DFT results

formula, space group, method, remark, highest Γ-point phonon frequency [1/cm], experimental value
Al2MgO4 spinel, Fd-3m, DFT (r2SCAN), without LO-TO splitting, 770, "highest zone-centre phonon = 768 cm⁻¹ (cubic spinel, single crystal, confocal Raman)"
SrLa2Zn6, P6/mmm, DFT (r2SCAN), has imaginary modes; without LO-TO splitting, 160, -
YCuSnSe3 (yttrium copper tin selenide), P2_1/m, DFT (r2SCAN), without LO-TO splitting, 204, -
ordered CuIn0.5Al0.5S2, I-42m, DFT (r2SCAN), without LO-TO splitting, 451, -
Ti7VN8 (titanium vanadium nitride), Fm-3m, DFT (r2SCAN), without LO-TO splitting, 607, -
CaYO(BO3), Pnma, DFT (r2SCAN), without LO-TO splitting, 1346, -
NiFeO3, R3, r2SCAN+U, without LO-TO splitting, 615, -
DyCo6Ge6 (dysprosium cobalt germanide), P6/mmm, DFT (r2SCAN), has imaginary modes; without LO-TO splitting, 347, -
SrSn3S4, Pm, r2SCAN+rVV10, without LO-TO splitting, 306, -
Fe3Al2Si4 (iron aluminum silicide), Cmcm, DFT (r2SCAN), without LO-TO splitting, 481, -
ordered W0.5Mo0.5F3, R-3, r2SCAN+U, without LO-TO splitting, 617, -
Sr2NiO4 (strontium nickel oxide), Fd-3m, r2SCAN+U, has imaginary modes; without LO-TO splitting, 575, -